DFT results

Task: estimate the r2SCAN result for RhMgN (P4/mmm).
Answer: lattice parameter a 3.089 Å, lattice parameter c 3.841 Å, mass density 6.398 g cm⁻³, mean NN distance 2.009 Å and mean interatomic distance between magnesium and its 4 nearest neighbouring atoms 2.184 Å

Q: What does r2SCAN give for SnRh3Sr2 (R-3m)?
A: The lattice parameter a is 5.792 Å, the lattice parameter c is 12.74 Å, the mass density is 8.108 g cm⁻³ and the mean NN distance is 2.842 Å.

Q: What does r2SCAN give for AlAu2Mg (P6_3/mmc)?
A: The lattice parameter a is 4.366 Å, the lattice parameter c is 8.652 Å, the mass density is 10.35 g cm⁻³ and the mean NN distance is 2.695 Å.

Task: estimate the r2SCAN result for YTeH (P-6m2).
Answer: lattice parameter a 4.007 Å, lattice parameter c 4.231 Å, mass density 6.139 g cm⁻³, mean NN distance 2.587 Å, shortest Y–neighbor distance in the first coordination shell 2.314 Å and longest Y–X distance (X = first-shell neighbor) 2.314 Å
When YTeH (P-6m2) is measured, a = 4.01 Å.

Task: estimate the r2SCAN result for TaBa2RbO5 (Immm) (-1.6% biaxial strain in the (010) plane).
Answer: lattice parameter a 3.995 Å, b lattice parameter 6.613 Å, lattice parameter c 11.88 Å, mass density 6.569 g cm⁻³, mean NN distance 2.264 Å and shortest Ba–neighbor distance in the first coordination shell 2.618 Å

Task: estimate the r2SCAN result for InGa4P3Sb2 (R3m) (+3% biaxial strain in the (0001) plane).
Answer: lattice parameter a 4.239 Å, lattice parameter c 49.85 Å, mass density 4.688 g cm⁻³, mean NN distance 2.494 Å, shortest Sb–neighbor distance in the first coordination shell 2.617 Å and longest Sb–X distance (X = first-shell neighbor) 2.657 Å

Q: What does r2SCAN give for Al5P4As (I-4m2) (at 4 GPa)?
A: The lattice parameter a is 3.846 Å, the lattice parameter c is 27.15 Å, the mass density is 2.759 g cm⁻³, the mean NN distance is 2.349 Å, the shortest Al–neighbor distance in the first coordination shell is 2.343 Å and the longest Al–X distance (X = first-shell neighbor) is 2.399 Å.

Q: What does r2SCAN give for HgCd2Mg2Te5 (Imm2) (+1.6% biaxial strain in the (100) plane)?
A: The lattice parameter a is 4.565 Å, the b lattice parameter is 23.46 Å, the lattice parameter c is 6.595 Å, the mass density is 5.227 g cm⁻³, the mean NN distance is 2.827 Å and the shortest Hg–neighbor distance in the first coordination shell is 2.862 Å.

Task: estimate the HSE06+D3 result for ZnAsS3 (C2/m) (+1% biaxial strain in the (001) plane).
Answer: lattice parameter a 6.133 Å, b lattice parameter 10.63 Å, lattice parameter c 6.892 Å, mass density 3.668 g cm⁻³, mean NN distance 2.238 Å and shortest Zn–neighbor distance in the first coordination shell 2.572 Å

Task: estimate the r2SCAN result for PbSiGe2 (C2/m) (+3% uniaxial strain along [010]).
Answer: lattice parameter a 13.93 Å, b lattice parameter 4.270 Å, lattice parameter c 7.236 Å, mass density 5.966 g cm⁻³, mean NN distance 2.487 Å and shortest Si–neighbor distance in the first coordination shell 2.396 Å

Q: What does r2SCAN give for CdCu2GeSeTe3 (Cm)?
A: The lattice parameter a is 8.594 Å, the b lattice parameter is 8.612 Å, the lattice parameter c is 7.246 Å, the mass density is 5.905 g cm⁻³, the mean NN distance is 2.514 Å and the angle between the a and c axes of the conventional cell is 125.8 deg.

Q: What does r2SCAN give for LaAgCuZn3 (P-6m2)?
A: The lattice parameter a is 5.375 Å, the lattice parameter c is 4.330 Å, the mass density is 7.762 g cm⁻³ and the mean NN distance is 2.705 Å.

Q: What does HSE06+D3 give for Al2Ca2Se5 (P-3m1)?
A: The lattice parameter a is 4.006 Å, the lattice parameter c is 16.84 Å, the mass density is 3.754 g cm⁻³, the mean NN distance is 2.526 Å, the shortest Ca–neighbor distance in the first coordination shell is 2.848 Å and the longest Ca–X distance (X = first-shell neighbor) is 2.911 Å.

Task: estimate the r2SCAN result for Ga2InN3 (I-4m2) (-1.5% uniaxial strain along [001]).
Answer: lattice parameter a 3.309 Å, lattice parameter c 13.90 Å, mass density 6.464 g cm⁻³, mean NN distance 1.994 Å, shortest N–neighbor distance in the first coordination shell 1.965 Å and longest N–X distance (X = first-shell neighbor) 2.134 Å

Q: What does r2SCAN give for IrZr2 (I4/mcm)?
A: The lattice parameter a is 6.504 Å, the lattice parameter c is 5.779 Å, the mass density is 10.18 g cm⁻³, the mean NN distance is 2.805 Å, the shortest Zr–neighbor distance in the first coordination shell is 2.805 Å and the longest Zr–X distance (X = first-shell neighbor) is 3.668 Å.
As measured, it has a = 6.51, c = 5.62 Å (C16).

Q: What does HSE06 give for MoVF6 (R-3) (+0.75% uniaxial strain along [11-20])?
A: The lattice parameter a is 5.330 Å, the lattice parameter c is 13.74 Å, the mass density is 3.831 g cm⁻³, the mean NN distance is 1.954 Å, the shortest F–neighbor distance in the first coordination shell is 1.940 Å and the longest F–X distance (X = first-shell neighbor) is 2.047 Å.

Task: estimate the r2SCAN result for Al2Mn (P4/mmm).
Answer: lattice parameter a 4.292 Å, lattice parameter c 2.659 Å, mass density 3.692 g cm⁻³, mean NN distance 2.524 Å and mean interatomic distance between aluminum and its 10 nearest neighbouring atoms 2.755 Å

Q: What does r2SCAN give for SrHfO3 (R-3) (-1% biaxial strain in the (0001) plane)?
A: The lattice parameter a is 5.591 Å, the lattice parameter c is 16.21 Å, the mass density is 7.130 g cm⁻³, the mean NN distance is 2.122 Å, the shortest O–neighbor distance in the first coordination shell is 2.043 Å and the longest O–X distance (X = first-shell neighbor) is 2.147 Å.
In the lab, unstrained SrHfO3 (orthorhombic perovskite, Pnma) shows a density of 7.6 g/cm³.

Task: estimate the PBEsol result for Zn2CaP2 (P-3m1) (-1.5% biaxial strain in the (0001) plane).
Answer: lattice parameter a 3.927 Å, lattice parameter c 6.790 Å, mass density 4.264 g cm⁻³, mean NN distance 2.481 Å, shortest Zn–neighbor distance in the first coordination shell 2.381 Å and longest Zn–X distance (X = first-shell neighbor) 2.511 Å
As measured, unstrained Zn2CaP2 (trigonal P-3m1 Zintl phase) has a = 4.038, c = 6.836 Å (powder X-ray diffraction refinement).

Q: What does r2SCAN give for PbHf3Ba4O12 (P4/mmm)?
A: The lattice parameter a is 4.203 Å, the lattice parameter c is 16.81 Å, the mass density is 8.300 g cm⁻³ and the mean NN distance is 2.264 Å.

Task: estimate the r2SCAN result for Al2InPAs2 (I-4m2).
Answer: lattice parameter a 4.060 Å, lattice parameter c 17.25 Å, mass density 4.082 g cm⁻³, mean NN distance 2.458 Å, shortest As–neighbor distance in the first coordination shell 2.453 Å and longest As–X distance (X = first-shell neighbor) 2.604 Å

Task: estimate the HSE06 result for ottemannite (Sn2S3) (Pnma) (+0.5% uniaxial strain along [010]).
Answer: lattice parameter a 9.236 Å, b lattice parameter 3.760 Å, lattice parameter c 14.57 Å, mass density 4.378 g cm⁻³, mean NN distance 2.552 Å and shortest S–neighbor distance in the first coordination shell 2.508 Å
Measurements on Sn2S3 (Pnma) find a = 8.864, b = 3.747, c = 14.02 Å (diffraction, on the paper's own axes). Measurements on unstrained Sn2S3 (ottemannite, Pnma) find a density of 4.806 g/cm³ (calculated from X-ray cell).

Q: What does HSE06 give for HgLaTlBr6 (P312) (at 1 GPa)?
A: The lattice parameter a is 7.389 Å, the lattice parameter c is 6.976 Å, the mass density is 5.151 g cm⁻³, the mean NN distance is 2.881 Å and the mean distance d_avg of the 6 nearest atoms from the Tl site is 3.279 Å.

Task: estimate the HSE06 result for InAgTe2 (I-42d) (at 1 GPa).
Answer: lattice parameter a 6.482 Å, lattice parameter c 12.73 Å, mass density 5.937 g cm⁻³, mean NN distance 2.787 Å, shortest Ag–neighbor distance in the first coordination shell 2.785 Å and longest Ag–X distance (X = first-shell neighbor) 2.785 Å
When InAgTe2 (chalcopyrite, I-42d) at ambient pressure is measured, a = 6.457, c = 12.652 Å (powder X-ray diffraction) and the density is 6.12 g/cm³ (X-ray).